DFT results

Calculations on fluorite-type nickel disilicide with PBE yield an elastic constant C44 of 70.75 GPa, a Poisson's ratio (Hill average) of 0.347, a longitudinal speed of sound in a polycrystal of 6.634 km/s, a transverse speed of sound in a polycrystal of 3.210 km/s and an elastic Debye temperature of 451.8 K. Calculations on Ag2ClI (space group P4mm) with PBE+D3(BJ) yield a mean electronic relative permittivity of 5.775 and a long-wavelength refractive index (mean over directions) of 2.403. With PBEsol, we obtain for monoclinic CoPtNi6Si8 (cobalt platinum nickel silicide) (space group Pm) (at 10 GPa) a lattice constant a of 5.054 Å, a lattice constant b of 3.324 Å, a lattice constant c of 11.04 Å, a density of 7.440 g/cm³, a mean distance to the nearest neighbour of 2.247 Å and a shortest distance from Pt to its first shell of neighbours of 2.340 Å. With PET-OMat-S (machine-learned potential), we obtain for Hg2SeTe (space group Pmmm) a volume of 26.9 Å³ per atom. Calculations on monoclinic LiCa4GaAs4 (lithium calcium gallium arsenide) (space group Cm) with PBE yield a shortest distance from As to its first shell of neighbours of 2.479 Å and a longest distance from As to its first shell of neighbours of 3.113 Å. Calculations on a sheet of CdNi2Br6 with PBEsol yield an electron affinity of 5.22 eV. Calculations on RuIn3 (space group P42/mnm) (-3% uniaxial strain along [110]) with PBE yield a volume of 22.9 Å³ per atom. Calculations on monoclinic ordered Mg0.875Zn0.125O (space group P2/m) (strained +1.2% in shear between [100] and [010]) with r2SCAN yield an electron effective mass of 0.38 electron masses. Calculations on antiperovskite Co3AlC with PBE yield a formation energy of -0.26 eV per atom. With HSE06, we obtain for orthorhombic In2GaSb3 (indium gallium antimonide) (space group Imm2) (+1.2% [100] uniaxial strain) a theoretical band gap of 0.40 eV. Calculations on cubic Sr2TiGeO6 (space group Fm-3m) with PBEsol (remark: doubtful) yield a hole mass (harmonic mean over directions) of 1.048 m_e. Calculations on dolomite-type MgCdC2O6 (space group R-3) (+3.6% shear strain between [1-100] and [0001]) with GLLB-SC yield a theoretical smallest direct gap of 6.816 eV. Calculations on tetragonal MgSn3O4 (magnesium tin oxide) (space group P4mm) with HSE06@PBE yield a theoretical smallest direct gap of 2.456 eV. With PBEsol, we obtain for orthorhombic Ag5PS4Cl2 (space group Amm2) (under biaxial strain of -1.6% in the (010) plane) a theoretical band gap of 1.25 eV. When unstrained Ag5PS4Cl2 (Amm2) is measured, the band gap is 2.71 eV (powder, UV-vis-NIR diffuse reflectance). Calculations on orthorhombic SnCaHf2O6 (tin calcium hafnium oxide) (space group Amm2) with PBE yield a volume of 14.4 Å³ per atom. Calculations on SiCO4 (space group P21) (+1.2% biaxial strain in the (001) plane) with HSE06@PBE yield a theoretical band gap of 8.42 eV. Calculations on orthorhombic AuSn8Sb (gold tin antimonide) (space group C222) with PET-OMAD-S (machine-learned potential) yield a volume of 26.6 Å³ per atom. Calculations on tetragonal WO2Cl (space group P4/mmm) with r2SCAN yield a density of states within about 0.2 eV of the Fermi level of 0.321 states/eV per atom and a mean Fermi velocity of 6.491 10⁵ m/s. With SevenNet-0+D3(BJ) (machine-learned potential), we obtain for trigonal W2Mo2Se7Te (space group P3m1) a formation energy of -0.63 eV per atom. With PBEsol, we obtain for orthorhombic ordered Ge0.5Si0.5O2 (space group Cmmm) (-2.4% [001] uniaxial strain) a lowest optical phonon at the zone centre (negative if imaginary) of 173.0 cm⁻¹ and a mean electronic relative permittivity of 3.825. Calculations on rhombohedral Cs2Zn3ZrF12 (cesium zinc zirconium fluoride) (space group R-3m) with r2SCAN yield a theoretical smallest direct gap of 4.320 eV. With MACE-MPA-0 (machine-learned potential), we obtain for monoclinic Ni2CuAl3 intermetallic (space group Pm) a lowest optical phonon at the zone centre (negative if imaginary) of 111.4 cm⁻¹. Calculations on cubic LaBi3 intermetallic (space group Pm-3m) with rSCAN (remark: doubtful) yield a mean Fermi velocity of 8.381 10⁵ m/s. With PBEsol, we obtain for monoclinic WMoGe2Si2 (space group C2/m) ((010) biaxial strain, ε∥ = +1.5%, ε⊥ = 0) a density of states within about 0.2 eV of the Fermi level of 0.172 states/eV per atom, an energy relative to the unstrained cell of 9.734 meV/atom and a mean in-plane stress, positive in tension of 7.149 GPa.